Simulation summary

Calculations on rock-salt titanium nitride in Fm-3m, cubic with LAK yield a volume per atom of 10 Å3/atom. In experiments on it, the volume is 9.49 Å³/atom (diffraction).
Calculations on Ga2ZnSnN4 in Pm with MACE-MPA-0+D3(BJ) (machine-learned potential) yield a volume per atom of 13 Å3/atom.
With PET-OMAD-S (machine-learned potential), we obtain for Pt2Mo-type Ni<sub>2</sub>V in Immm, orthorhombic (uniaxially strained by +2% along [001]) a volume per atom of 11 Å3/atom. When unstrained Ni2V (Immm) is measured, the volume is 11.57 Å³/atom (diffraction).
Calculations on La2PtAl3 in R-3m (at 2 GPa) with HSEsol yield a volume per atom of 20 Å3/atom.